First-principles data

r²SCAN+U gives CoLuB₂O₆ (space group No. 2) a density of 6.72 g/cm³.

r²SCAN gives VOsSn₂Na₄O₁₂ (space group No. 2) a volume of 11.2 Å³ per atom.

HSE predicts that ZrO2 (space group C2/m) has a calculated band gap of 6.08 eV. When ZrO2 (phase not stated) is measured, the band gap is 5.8 eV (indirect).

r²SCAN predicts that FeIn4Si5 (space group C2/m) has a formation energy of -0.02 eV per atom.

r²SCAN predicts that an Al₃MnHf₂(21-31) slab (space group No. 166) has a work function of 3.91 eV.

r²SCAN predicts that FeSrBa₂N₃ (space group No. 148) has a volume of 21.4 Å³ per atom.

r²SCAN+rVV10 gives B6As (space group Cmce) a volume of 9.7 Å³ per atom.

r²SCAN predicts that LaVO3 (space group Pnma) has a volume of 12.1 Å³ per atom. As measured, it has a volume of 12.08 Å³/atom (diffraction).

r²SCAN gives PtSiO4 (space group Cmcm) a density of 7.34 g/cm³, an energy above competing phases of 240 meV/atom and a cohesive energy of 5.20 eV/atom.

a test of r²SCAN+U's magnetic order (no splitting calculated) gives Ni2O(PO4) (space group I41/amd) (remark: not an altermagnet) a mean altermagnetic splitting in HSE06 of 0.000 eV.

r²SCAN predicts that Al₂ZnSe₄ (space group No. 74) has a formation energy of -0.78 eV per atom.

r²SCAN+rVV10 predicts that LaBiS3 (space group P21/m) has a formation energy of -1.46 eV per atom.

r²SCAN gives YInTiO5 (space group P-4m2) a density of 5.65 g/cm³, an energy above competing phases of 87 meV/atom and a cohesive energy of 6.18 eV/atom.

r²SCAN predicts that VTa₃ (space group No. 223) has a density of 14.17 g/cm³, an energy above competing phases of 78 meV/atom, a cohesive energy of 7.11 eV/atom and a states at Fermi level of 0.41 per eV per atom.

r²SCAN gives ScGa4N5 (space group P3m1) a density of 5.73 g/cm³, an energy above competing phases of 33 meV/atom, a cohesive energy of 4.86 eV/atom and a states at Fermi level of 0.05 per eV per atom.

r²SCAN predicts that VTi₂Li₂N₅ (space group No. 8) has a density of 4.14 g/cm³, an energy above competing phases of 40 meV/atom and a cohesive energy of 5.45 eV/atom.